| Compound | Space group | System | Theory | Formation energy [eV atom⁻¹] | observed |
|---|---|---|---|---|---|
| Sb₂TeSe₂ | #156 | - | rev-vdW-DF2 | -0.21 | - |
| ScRh₃B₂ | #15 | - | DFT (r2SCAN) | -0.72 | - |
| CuGaGe₂P₄ | #121 | - | DFT (r2SCAN) | -0.23 | - |
| colquiriite-type LiCaGaF₆ | - | - | DFT (r2SCAN) | -3.44 | - |
| Ba₃N₂ | #167 | - | r2SCAN+rVV10 | -0.57 | Ba3N2 (phase not stated): formation enthalpy -364 kJ/mol, or -0.75454 eV/atom (298 K) |
| PON | C2 | - | DFT (r2SCAN) | -1.28 | PON (alloy, I-42d): formation enthalpy -371.7 kJ/mol, or -1.284 eV/atom (298 K, high-temperature solution calorimetry in sodium molybdate melt) |
| 3R-MoSe₂ | - | - | r2SCAN+rVV10 | -0.75 | MoSe2 (P63/mmc): formation enthalpy -234.4 kJ/mol, or -0.8098 eV/atom (298 K, fluorine combustion calorimetry) |
| CuZnInF₆ | #146 | - | DFT (r2SCAN) | -2.30 | - |
| CsYHgSe₃ | #63 | - | r2SCAN+rVV10 | -1.46 | - |
| ThCo₂B₂N | #139 | - | DFT (r2SCAN) | -0.74 | - |
| MoIrSi | #62 | - | DFT (r2SCAN) | -0.57 | - |
| Pb₂CuIn₃S₇ | #1 | spin-paired calculation | DFT (r2SCAN) | -0.64 | - |
| Cs₂AgGaF₆ | #225 | - | DFT (r2SCAN) | -2.70 | - |
| K₂Cd(SeO₄)₂·2H₂O | #2 | - | r2SCAN+rVV10 | -1.27 | - |
| ErNiSi2 | Cmcm | - | r2SCAN+rVV10 | -0.89 | - |
| KTaB₄ | #191 | - | DFT (r2SCAN) | -0.35 | - |